First-principles data

[DFT (PBEsol)] GeSb2Te4, 2D sheet (remark: doubtful): ionization potential = 4.52 eV
[DFT (PBEsol)] AlSb(100) (I-4m2, no. 119), 10.9 Å film: density of states within about 0.2 eV of the Fermi level = 0.483 states/eV per atom
[HSE06@PBE] CdZnCl4 (C2/m, no. 12), 2D sheet, 2 layers: electron affinity = 3.57 eV
[CHGNet 0.3.0 (machine-learned potential)] Hf2NiCu(010) (Amm2, no. 38), 9.7 Å film: surface energy = 1.37 J/m²
[HSE06@PBE] 2H-WTe2 (P63/mmc), sheet, 2 layers: calculated smallest direct gap = 1.609 eV
[DFT (PBE)] TaVH (Fdd2), (010) surface, 9.1 Å film: distance between the film's outermost nuclei = 8.458 Å, shortest distance between two atoms = 1.758 Å
[r2SCAN meta-GGA] TiNbCu2(110) (P4mm, no. 99), 8.8 Å film: work function = 4.37 eV
[HSE06@PBE] HfO2, (100) film, about 8 Å thick, with S for the outermost O: electron affinity = 4.57 eV
[DFT (PBEsol)] 2H-WS2 (P63/mmc, no. 194), 2D sheet, 2 layers: ionization potential = 5.39 eV [experimental value: WS2 (R3m): ionisation energy = 5.74 eV (film, 1 layer)]
[r²SCAN+rVV10] WMoSe3Te (P3m1, no. 156), point defect In_W, 1 in 4: calculated widest gap near the Fermi level = 0.518 eV, calculated gap between filled and empty levels = 0.000 eV
[DFT (PBEsol)] α-quartz BeF2 (P3121, no. 152), point defect O_F, 16.7% O: net spin moment of the cell = 1 μB, largest spin moment on one atom = 0.652 μB
[PBE+D3(BJ)] HfZrS3Te (Cm): energy of formation = -1.45 eV per atom
[PW91] TiRuNiGa(110) (P4mm, no. 99), 8.7 Å film: work function = 4.31 eV
[r2SCAN meta-GGA] GaAl3P2As2 (Pm, no. 6), point defect Sn_Ga, 1 in 4 (remark: doubtful): substitution energy = 1.65 eV
[revPBE] IrSbS(100) (Pmn21, no. 31), 3.8 Å film: surface energy = 0.74 J/m²
[DFT (PBE)] GaAlAs2(100) (Pmn21, no. 31), 4.1 Å film: ionization potential = 5.62 eV
[r2SCAN meta-GGA] HfSnO4 (Cmmm), (100) surface, 6.7 Å film: surface energy = 1.04 J/m²
[RPBE] YScCo4B4 (P4/mmm, no. 123), point defect Y_Co (q = 0), 40-atom cell: density of states within about 0.4 eV of the Fermi level = 0.539 states/eV per atom
[PW91] Si2CGe(11-20) (R3m, no. 160), 3.6 Å film (remark: doubtful: it includes the strain energy of another functional's geometry): surface energy = 0.82 J/m²
[DFT (PBE)] PbSiGe2 (Pmn21, no. 31): calculated band gap = 0.00 eV
[DFT (PBEsol)] WP (P-6m2, no. 187): energy of formation = -0.50 eV per atom
[DFT (PBEsol)] CsCl-type NiAl: density of states within about 0.4 eV of the Fermi level = 0.443 states/eV per atom
[DFT-LDA] BiSbTe3, point defect Va_Te (q = 0) (next to 2 Bi and 1 Sb) in a sheet, 20-atom cell (remark: doubtful): electron affinity = 4.61 eV
[r2SCAN meta-GGA] HfZr4C2N3 (Cm, no. 8): density of states within about 0.4 eV of the Fermi level = 0.243 states/eV per atom
[DFT (PBEsol)] Nb6BC3 (C2, no. 5): density of states within about 0.4 eV of the Fermi level = 0.405 states/eV per atom
[DFT (PBEsol)] InBiGaAlSb4(100) (I-4, no. 82), 6.4 Å film: surface energy = 0.29 J/m²
[HSE06@PBE] CdPbSSe (R3m, no. 160): calculated smallest direct gap = 1.415 eV
[DFT (PBE)] Pr (Fm-3m, no. 225): density of states within about 0.2 eV of the Fermi level = 6.709 states/eV per atom, mean Fermi velocity = 1.223 10⁵ m/s, spin polarisation near the Fermi level = 85.68 %, largest spin moment on one atom = 2.793 μB [experimental value: Pr (α-dcph, P63/mmc): ordered moment = 0.36 μB (for Pr)]
[DFT (PBE)] 2H-SiC(10-10) (P63mc, no. 186), 8.0 Å film, hydrogen-capped: electron affinity = 1.99 eV
[DFT-LDA] YCl3 (C2/m, no. 12), 2D sheet, 2 layers: electron affinity = 3.92 eV
[DFT (PBE)] IrTe2 (Pa-3, no. 205), point defect Te_Ir (q = 0), 24-atom cell: mean outward shift of the defect site's first shell of neighbours = 0.234 Å, largest shift of a host atom = 0.235 Å
[DFT (PBE)] Li3Al2GaO6(10-10) (P31m, no. 157), 13.9 Å film: mean distance to the nearest neighbour = 1.786 Å, distance between the film's outermost nuclei = 12.91 Å, shortest distance between two atoms = 1.666 Å